crystal	space group	system	theory	calculated band-gap energy [eV]	expt.
stannite Cu2CdSnSe4	I-42m	-	PBEsol+D3	0.00	band gap 0.89 eV
ordered AlP0.5As0.5	P3m1	at 1 GPa	DFT-PBEsol	1.59	-